Calculated properties

orthorhombic Co2 Pd1 [Immm, #71]; DFT-PBEsol; net magnetization 1.25 Bohr magnetons per atom
Fe2TaVO8 [Amm2]; DFT-r2SCAN; net magnetization 0.83 Bohr magnetons per atom
Mn3As2 [C2/m], (010) surface, 3.5 Å film; DFT-PBEsol; net magnetization 1.65 Bohr magnetons per atom
iron, (111)-oriented film, thickness ≈ 12 Å, Mo substituted for the outermost Fe; DFT-PBEsol (remark: doubtful); net magnetization 1.69 Bohr magnetons per atom
Cl4 Mn1 Zn1, two-dimensional crystal; DFT-PBEsol; net magnetization 0.83 Bohr magnetons per atom
tetragonal Co1 Fe2 Mn1(110) surface [P4/mmm, #123], 5.9 Å thick film; DFT-PBEsol; net magnetization 2.23 Bohr magnetons per atom
Hf1 O4 V1, (110)-oriented film, ~7 Å thick ({100} of the parent tetragonal lattice); DFT-PBE; net magnetization 0.17 Bohr magnetons per atom
tetragonal Fe1 Mn1 Te2 [P4̄m2, #115], two-dimensional crystal, 2L; rev-vdW-DF2; net magnetization 0.95 Bohr magnetons per atom
cubic Co3 Ru1 [Pm3̄m, #221]; DFT-r2SCAN; net magnetization 1.74 Bohr magnetons per atom
monoclinic Fe1 Ni1 [C2/m, #12]; DFT-PBEsol; net magnetization 1.61 Bohr magnetons per atom; vs lab value: Fe1 Ni1 (alloy, Fm-3m): saturation moment per atom = 1.64 μB (magnetic induction)
CoAg [P-6m2], (11-20) surface, 5.3 Å film; DFT-PBE; net magnetization 0.88 Bohr magnetons per atom
Br4 Co1 Zn1, two-dimensional crystal; MS2; net magnetization 0.50 Bohr magnetons per atom